Simulation summary

* hexagonal Pd2CoNiGe2 (P-6m2, hexagonal): PBE density of states within about 0.2 eV of the Fermi level 0.588 states/eV per atom
* trigonal ordered In0.5Ga0.5P (P3m1, trigonal): r2SCAN+rVV10 volume 22.7 Å³ per atom
* Cs6AuCuO2 (P-6m2), +0.5% biaxial strain in the (0001) plane: PBEsol volume 36.4 Å³ per atom
* rhombohedral YInN2 (R-3m, rhombohedral): PBE (remark: doubtful: it includes the strain energy of another functional's geometry) formation energy -0.74 eV per atom
* monoclinic ordered Ga1.5Al0.5O3 (Cm, monoclinic), under uniaxial strain of +3% in the [001] direction: PBEsol mean electron effective mass 0.27 electron masses
* orthorhombic ordered Mg0.25Zn0.5Hg0.25Se (Pmm2, orthorhombic): PBE (remark: without LO-TO splitting) highest zone-center phonon frequency 293 cm⁻¹
* Sb2SSeI2 (P21/m), -1.6% uniaxial strain along [001]: PBE+D3(BJ) longest distance from S to its first shell of neighbours 2.687 Å, mean transverse strain 0.406 %
* monoclinic Ca2Ag3Ga3 (Pm, monoclinic), (010) in-plane biaxial strain of +3%: LAK density of states within about 0.2 eV of the Fermi level 0.443 states/eV per atom
* tetragonal Ba2TiPbO6 (P4/mmm, tetragonal): r2SCAN formation energy -2.63 eV per atom
* TaInPBr, sheet, on the lattice of TaInPI: PBE mean distance to the nearest neighbour 2.595 Å, height between the outermost atoms 5.921 Å, mean distance from the Br site to its 3 nearest neighbours 2.732 Å
* orthorhombic Rh3CoO6 (Amm2, orthorhombic): PBE+U lattice constant a 3.094 Å, lattice constant b 10.08 Å, lattice constant c 7.151 Å
* monoclinic ordered MoS0.75Se0.5Te0.75 (Pm, monoclinic), (001)-plane biaxial strain: +3%, cell clamped out of plane: PBE+D3(BJ) (remark: doubtful) mean electron effective mass 0.63 electron masses
* FeB-type TiSi (Pnma), at 20 GPa: PBE lattice constant a 6.247 Å, lattice constant b 3.532 Å, lattice constant c 4.844 Å, density 4.721 g/cm³, mean distance to the nearest neighbour 2.403 Å, shortest distance from Si to its first shell of neighbours 2.330 Å [expt.: TiSi (Pnma): a = 6.55, b = 3.64, c = 4.99 Å (published cell of synthetic TiSi, on the paper's own axes); TiSi (orthorhombic, Pnma) at ambient pressure: density = 4.34 g/cm³ (printed as specific gravity)]
* cubic strontium stannate (Pm-3m, cubic): PBEsol bulk modulus 157 GPa
* kyanite (Al2SiO5) (P-1, triclinic), uniaxially strained by +3% along [001], zero transverse strain: PET-MAD-S 1.6 (machine-learned potential) energy relative to the unstrained cell 8.609 meV/atom, uniaxial stress, positive in tension 9.822 GPa
* Mo2C (Pbcn), -1.5% uniaxial strain along [100]: PBE longest distance from Mo to its first shell of neighbours 2.126 Å, mean transverse strain 0.510 %
* ScTiIr4 (F-43m): PBEsol density of states within about 0.2 eV of the Fermi level 0.812 states/eV per atom
* cubic ordered BaHf0.25Zr0.75O3 (Im-3m, cubic), (001)-plane biaxial strain: +2%, cell clamped out of plane: HSE06@PBE calculated smallest direct gap 5.064 eV
* orthorhombic Hf2Ag (Cmcm, orthorhombic): MS2 (remark: doubtful: it includes the strain energy of another functional's geometry) energy relative to the I4/mmm order 198.3 meV/atom
* tetragonal Sn2HfRuO6 (P4/mmm, tetragonal), in the Sn2HfZrO6 lattice: HSE06 largest spin moment on one atom 1.640 μB
* TiPt3Si4 (Pm), -0.75% biaxial strain in the (001) plane: PET-MAD-S 1.6 (machine-learned potential) volume 15.1 Å³ per atom
* cubic ordered Ba0.5Sr0.5TiO3 (Fm-3m, cubic), (111) in-plane biaxial strain of -1%: PBEsol (remark: doubtful) hole mass (harmonic mean over directions) 1.093 m_e
* beta-tin monosulfide: rev-vdW-DF2 mean electron effective mass 0.21 electron masses [expt.: SnS (Pnma): electron mass = 0.45 m_e (density-of-states, approximate)]
* rock-salt cadmium telluride (Fm-3m, cubic), (001)-plane biaxial strain: +1%, cell clamped out of plane: r2SCAN mean Fermi velocity 4.458 10⁵ m/s, energy relative to the unstrained cell 2.070 meV/atom, mean in-plane stress, positive in tension 1.179 GPa
* Sr2ScNbO6 (Amm2), -1.5% biaxial strain in the (010) plane: PBEsol lattice constant a 7.943 Å, lattice constant b 5.781 Å, lattice constant c 5.661 Å, density 5.226 g/cm³, mean distance to the nearest neighbour 2.086 Å, shortest distance from O to its first shell of neighbours 1.908 Å
* CrB-type CaSi (Cmcm): PBEsol (remark: without LO-TO splitting) highest zone-center phonon frequency 383 cm⁻¹ [expt.: CaSi (Cmcm): highest zone-centre phonon = 355.9 cm⁻¹ (film, micro-Raman at room temperature)]
* hexagonal phosphorus pentafluoride (PF5) (P6_3/mmc, hexagonal): optB88-vdW calculated smallest direct gap 7.027 eV
* orthorhombic Ti3MoSi8 (C222, orthorhombic), (001)-plane biaxial strain: +1%, cell clamped out of plane: CHGNet 0.3.0 (machine-learned potential) energy relative to the unstrained cell 2.541 meV/atom, mean in-plane stress, positive in tension 2.676 GPa
* alpha-gallium arsenate: PBE (remark: doubtful: it includes the strain energy of another functional's geometry) formation energy -1.33 eV per atom [expt.: formation enthalpy = -240.6 kcal/mol (298 K)]
* monoclinic CoCuAl5 (Cm, monoclinic), (010)-plane biaxial strain: +1%, cell clamped out of plane: PBEsol mean distance to the nearest neighbour 2.542 Å, shortest distance from Al to its first shell of neighbours 2.473 Å, longest distance from Al to its first shell of neighbours 3.113 Å
* tetragonal HfSi3O8 (P-4m2, tetragonal), at 12 gigapascals: RPBE calculated smallest direct gap 4.065 eV
* tetragonal CrNbS2O10 (P4, tetragonal): r2SCAN (remark: doubtful: the cells may be in different spin or electronic states, so their differences needn't come from the stated change) net magnetic moment 0.16 μB per atom